crystal	space group	system	functional	remark	result	experiment
(112̄0)-oriented hexagonal ScCu₂N₂I surface	P6̄m2	8.1 Å film	DFT (LDA)	-	DOS within ~0.2 eV of E_F 0.716 states/eV per atom	-
monoclinic ordered GaP₀.₄As₀.₆	Cm	V_As⁰ center (site 1 of 2), 30-atom cell	DFT-r2SCAN	doubtful: the moment doesn't fit the electron count, so bands are partly filled on this k-mesh	calculated maximum bandgap in the neighbourhood of the Fermi energy 0.495 eV; calculated ε(lowest unoccupied) − ε(highest occupied) 0.000 eV	undoped GaP0.4As0.6 (alloy, F-43m): band gap 1.91 eV (300 K)